## half-Heusler LiCdSb
r2SCAN+rVV10 results
V/N: 24.5 A^3/atom

## B1 magnesium oxide
DFT-r2SCAN results
V/N: 9.3 A^3/atom
lab value: volume 9.34 Å³/atom (diffraction)

## Mg3ZnO4 (I4/mmm)
DFT-r2SCAN results
V/N: 9.4 A^3/atom

## cubic perovskite NaMoO3
DFT-r2SCAN results
V/N: 11.6 A^3/atom

## zincblende zinc sulfide
DFT-r2SCAN results
V/N: 19.6 A^3/atom
lab value: volume 20.51 Å³/atom (diffraction)